hexagonal CaAuP (P6₃/mmc, No. 194) / rev-vdW-DF2 / ΔHf -0.92 eV atom⁻¹
orthorhombic Al₂Cu (Pmmm, No. 47) / DFT-HSE06 (remark: doubtful: it relaxed to a cell whose proportions differ from the given one's by over 8%) / volume 14.6 Å³ per atom; vs experiment: Al2Cu (I4/mcm): volume = 14.96 Å³/atom (diffraction)
orthorhombic Ru₂IrAg (Pmmm, No. 47) / r²SCAN-L / ΔHf 0.36 eV atom⁻¹
Ge2Si (I41/amd) / MS2 / volume 21.8 Å³ per atom
WSSe (P-3m1), -2.4% biaxial strain in the (0001) plane / r²SCAN+rVV10 / energy difference ΔE with respect to the unstrained lattice 20.20 meV/atom / mean in-plane stress (negative in compression) -7.188 GPa
monoclinic GdTaO₄ (P2/c, No. 13), +2% biaxial strain in the (001) plane, other dimensions held / DFT-PBEsol / largest local magnetic moment (spin contribution) 6.874 μ_B / energy difference ΔE with respect to the unstrained lattice 10.09 meV/atom / mean in-plane stress (negative in compression) 6.128 GPa
tetragonal Cs₂KZrOBr₅ (I4mm, No. 107) / DFT-PBEsol (remark: without LO-TO splitting) / highest optical phonon frequency at Γ 826 1/cm
monoclinic Au₂N₂C₂SO (Pm, No. 6), on the lattice of Ag2N2C2SO / r²SCAN+D3(BJ) / lowest zone-centre optic mode frequency (negative when imaginary) 59.49 1/cm
monoclinic Pb₅Se₇ (C2/m, No. 12) / SevenNet-l3i5 (machine-learned potential) / volume 29.9 Å³ per atom
Ta2ZrCN2 (P3m1) / PET-MAD-S 1.6 (machine-learned potential) (remark: without LO-TO splitting) / highest optical phonon frequency at Γ 607 1/cm
monoclinic TiMo₂NbC₂ (Pm, No. 6) / TM / density of states within about 0.2 eV of the Fermi energy 0.417 states/eV per atom
pyrite-type GeO₂ / SevenNet-l3i5 (machine-learned potential) / volume 9.0 Å³ per atom; vs experiment: GeO2 (P42/mnm): volume = 9.23 Å³/atom (diffraction)
orthorhombic YScO₃ (Imma, No. 74) / SCAN+rVV10 / total energy with respect to the Pnma structure 70.93 meV/atom
monoclinic Tl₂Ga₂S₂TeSe (Pm, No. 6) / DFT-PBEsol (remark: doubtful: the gap is so narrow that the bands may be inverted) / electron band mass 0.17 m_0
YAu (Cmcm) / DFT-HSE06 / density of states within about 0.2 eV of the Fermi energy 0.615 states/eV per atom / mean Fermi speed 4.321 10⁵ m/s
orthorhombic CsPbBr₃ (Cmcm, No. 63), +1.2% biaxial strain in the (010) plane / DFT-r2SCAN / energy difference ΔE with respect to the unstrained lattice 0.731 meV/atom / mean in-plane stress (negative in compression) 0.254 GPa
NaLi2Ag3C6 (R32) / DFT-HSE06 / highest zone-center phonon frequency of the computed cell 2050 1/cm / enthalpy of mixing ΔH_mix from the P-6m2 end members LiAgC₂ and NaAgC₂ 3.056 meV/atom
rhombohedral Sn₄GeSeTe₄ (R3m, No. 160) / DFT-HSE06 / computed lowest direct band-gap energy E_dir 0.557 eV
cubic RbTcF₆ (Fm-3m, No. 225) / DFT (LDA) / volume 23.4 Å³ per atom
monoclinic BiNbO₄ (C2/c, No. 15) / DFT-PBEsol / static relative permittivity 50.8; vs experiment: BiNbO4 (phase not stated): static permittivity = 43 (ceramic, at microwave frequency)
tetragonal FeCu₃ (P4/mmm, No. 123) / DFT-HSE06 / magnetic moment per atom 0.00 μB/atom
monoclinic Rb₂CaThO₄ (P2/m, No. 10), +1.2% biaxial strain in the (010) plane / r²SCAN+D4+SOC / volume 18.6 Å³ per atom
Ge5S4Se (I4/mmm) / PET-OMAD-S (machine-learned potential) / volume 19.5 Å³ per atom
PbMg2CdTeSSe2 (P1) / DFT-HSE06 / computed bandgap energy 2.28 eV